With PBE, we obtain for YTlO₃ (#155) a compression modulus of 123 GPa.
With SevenNet-0 (machine-learned potential), we obtain for SnGeSi2O8 (C2) a compression modulus of 18 GPa.
With SevenNet-0 (machine-learned potential), we obtain for hcp Ag (#194) a compression modulus of 91 GPa. Measurements on Ag (Fm-3m) find a bulk modulus of 101 GPa.
With PET-MAD-S 1.6 (machine-learned potential), we obtain for TaNb₃Bi₄ (#25) a compression modulus of 122 GPa.
Calculations on rock-salt ZrN (Fm-3m) with PBE yield a compression modulus of 253 GPa. When it is measured, the bulk modulus is 216 GPa (single crystal, from measured single-crystal elastic constants).
Calculations on IrCoSi2 (Pmn21) with SevenNet-0 (machine-learned potential) yield a compression modulus of 172 GPa.
With PET-OMat-S (machine-learned potential), we obtain for In₂AlN₃ (#156) a compression modulus of 136 GPa.
Calculations on Ga₃P₂As (#44) with GFN1-xTB (tight binding) yield a compression modulus of 65 GPa.
Calculations on RuRhAl2 (Fm-3m) (on the lattice of RuCoAl2) with PET-MAD-S 1.6 (machine-learned potential) yield a compression modulus of 270 GPa.
Calculations on Mg5Cd3S8 (P222) with PET-MAD-S 1.6 (machine-learned potential) yield a compression modulus of 60 GPa.
With PBEsol, we obtain for wurtzite AlAs a compression modulus of 72 GPa. In the lab, AlAs (zincblende, F-43m) shows a bulk modulus of 77 GPa.
Calculations on bcc Fe (#229) with RPBE yield a compression modulus of 171 GPa. In experiments on it, the bulk modulus is 169.8 GPa (293 K, soft iron).
With PBE, we obtain for NaCl-type CdTe (using the HgTe cell parameters) a compression modulus of 44 GPa. Experimentally, CdTe (6-coordinate, Fm-3m) has a bulk modulus of 68.7 GPa (high-pressure phase).
With PBEsol, we obtain for rock-salt MgS (#225) a compression modulus of 79 GPa. In the lab, it shows a bulk modulus of 78.9 GPa (powder, high-pressure equation of state).
Calculations on Li₂TaNbO₆ (#25) with MACE-MPA-0 (machine-learned potential) yield a compression modulus of 101 GPa.
With PBE, we obtain for GaAlPSb (#160) a compression modulus of 61 GPa.
With PW91, we obtain for SnGeSi₆ (#160) a compression modulus of 75 GPa.
Calculations on MnSnTe₃ (#146) with MACE-MPA-0 (machine-learned potential) (remark: doubtful: it relaxed to a cell whose proportions differ from the given one's by over 8%) yield a compression modulus of 23 GPa.
Calculations on HfSi5N8 (I-4) with GFN1-xTB (tight binding) (remark: doubtful: the cell is unstable against strain in DFT) yield a compression modulus of 189 GPa.
With PET-OMAD-S+D3(BJ) (machine-learned potential), we obtain for WMo₃S₈ (#25) a compression modulus of 82 GPa.
Calculations on TiC (#225) (using the TiN cell parameters) with PBEsol yield a compression modulus of 339 GPa. When unstrained TiC (rock-salt, Fm-3m) is measured, the bulk modulus is 242 GPa.
Calculations on Ga₃PAs₂ (#156) with PBE yield a compression modulus of 65 GPa.
With PET-OMat-S (machine-learned potential), we obtain for Cr2GaAs (P21) a compression modulus of 100 GPa.
Calculations on WC-type VN with PET-OMAD-S (machine-learned potential) yield a compression modulus of 310 GPa. Measurements on VN (B1, Fm-3m) find a bulk modulus of 268 GPa (film on MgO substrate, may not reflect bulk value).
With PET-OMat-S (machine-learned potential), we obtain for ScAl₂ (#227) (using the ScCo₂ cell parameters) a compression modulus of 246 GPa.
With PET-OMat-S (machine-learned potential), we obtain for TaSi₄C₅ (#160) a compression modulus of 201 GPa.
Calculations on Ba₂SbI (#123) with PET-MAD-S 1.6 (machine-learned potential) yield a compression modulus of 28 GPa.
With PET-OMat-S (machine-learned potential), we obtain for AgCuAl2 (P-6m2) a compression modulus of 99 GPa.
With r²SCAN+SOC, we obtain for InSb (#225) (using the InAs cell parameters) a compression modulus of 137 GPa. In experiments on unstrained InSb (F-43m), the bulk modulus is 48.1 GPa (single crystal, 0 K, ultrasonic pulses).
With MACE-MPA-0 (machine-learned potential), we obtain for Sr₂TiGeO₆ (#225) a compression modulus of 168 GPa.
Calculations on MnFeNi2P2 (Pmn21) with PET-OMat-S (machine-learned potential) yield a compression modulus of 181 GPa.
With MACE-MPA-0 (machine-learned potential), we obtain for Cd₂As₂O₇ (#227) a compression modulus of 179 GPa.